Calculated properties

r²SCAN+rVV10 gives Cs2LiScI6 [Fm-3m] a cell volume per atom of 39.5 A^3/atom. r²SCAN+U predicts that chromium(II,III) fluoride (Cr2F5) [Cmmm] has a cell volume per atom of 35.3 A^3/atom. When Cr2F5 (C2/c) is measured, the volume is 12.87 Å³/atom (diffraction). r²SCAN+rVV10 predicts that thallium cadmium chloride (TlCdCl3) [Pnma] has a cell volume per atom of 25.7 A^3/atom. Experiment gives it a volume of 26.44 Å³/atom (diffraction). r²SCAN gives MoRePt2 [Pmm2] a cell volume per atom of 14.9 A^3/atom. r²SCAN+D3 gives Mg(ClO4)2·2H2O [C2/m] a cell volume per atom of 10.9 A^3/atom. r²SCAN+rVV10 gives KBaBiCl6 [P31c] a cell volume per atom of 28.0 A^3/atom. HSE predicts that Li15Lu16AuO32 [Pmm2] has a cell volume per atom of 12.2 A^3/atom. r²SCAN+U gives ScIn4F7 [F-43m] a cell volume per atom of 23.4 A^3/atom. r²SCAN+rVV10 gives CsMnIO6 [P312] a cell volume per atom of 16.4 A^3/atom. r²SCAN predicts that CuTiS2 [P-3m1] has a cell volume per atom of 15.3 A^3/atom. r²SCAN gives Li2Mn5Ga3Al2 [P4/mmm] a cell volume per atom of 14.3 A^3/atom. r²SCAN gives GdNi4P2 [P42/mnm] a cell volume per atom of 12.9 A^3/atom. r²SCAN gives Ti3Nb2RhSn3 [P63/mcm] a cell volume per atom of 18.3 A^3/atom. r²SCAN+rVV10 predicts that CsMnSb [P4/nmm] has a cell volume per atom of 33.2 A^3/atom. r²SCAN predicts that Sr4Hg5O8I2 [C2/m] has a cell volume per atom of 21.9 A^3/atom. GGA-PBE predicts that Sm2Rh15 [R-3m] has a cell volume per atom of 16.1 A^3/atom. r²SCAN gives lithium monoboride (LiB) [P6/mmm] a cell volume per atom of 12.5 A^3/atom. r²SCAN predicts that TiTa2O6 [P42/mnm] has a cell volume per atom of 11.6 A^3/atom. r²SCAN gives BaPoO3 [P63mc] a cell volume per atom of 26.4 A^3/atom. HSE predicts that LiBeAs [P4/nmm] has a cell volume per atom of 14.3 A^3/atom. Experiment gives it a volume of 14.57 Å³/atom (diffraction). GGA-PBE gives WFeB [P-62m] (no spin) a cell volume per atom of 10.4 A^3/atom. r²SCAN+rVV10 gives Cs3ZnBr5 [I4/mcm] a cell volume per atom of 37.7 A^3/atom. GGA-PBE predicts that Ca2CrF6 [Cmmm] has a cell volume per atom of 14.2 A^3/atom. HSE06+D3 gives Bi2ZnTiO6 [I4mm] a cell volume per atom of 12.8 A^3/atom. r²SCAN predicts that ordered CsIn0.5Al0.5H3 [Cmcm] has a cell volume per atom of 23.1 A^3/atom. BEEF-vdW predicts that β1-trinickel silicide has a cell volume per atom of 10.9 A^3/atom. r²SCAN+rVV10 predicts that CoPt3Sn2Se12 [P2] has a cell volume per atom of 22.8 A^3/atom. r²SCAN+rVV10 predicts that CrMnAs [P4/nmm] has a cell volume per atom of 15.8 A^3/atom. GGA-PBE gives ReOs [P-6m2] a cell volume per atom of 14.6 A^3/atom. HSE predicts that calcium copper oxychloride (Ca2CuO2Cl2) [I4/mmm] has a cell volume per atom of 16.6 A^3/atom. In experiments on it, the volume is 15.99 Å³/atom (diffraction). r²SCAN+rVV10 gives Rb3CuSnO5 [P21/m] a cell volume per atom of 18.8 A^3/atom. r²SCAN gives Li6Ga2Pb [P-3m1] (no spin) a cell volume per atom of 16.4 A^3/atom.